Computed values

* 1T-niobium diselenide, uniaxial strain ε = +1.5% along [1-100]: HSE06+D3(BJ) average volume per atom 20.1 A^3/atom; vs expt.: unstrained NbSe2 (P-6m2): volume = 21.56 Å³/atom (diffraction)